Calculated properties

With r²SCAN+rVV10, we obtain for rhombohedral BiFeO3 in R3c a bulk modulus K of 122 GPa. Measurements on BiFeO3 (R3c) find a bulk modulus of 100 GPa (powder, synchrotron XRD in a diamond anvil cell at room temperature).

With r²SCAN+rVV10, we obtain for ullmannite nickel antimonide sulfide a bulk modulus K of 107 GPa.

With PBEsol, we obtain for Ca₂Ge₃O₈ in C2/m a bulk modulus K of 141 GPa.

Calculations on Ca₂CdBi₂ in Cmc2₁ with r²SCAN+rVV10 yield a bulk modulus K of 36 GPa.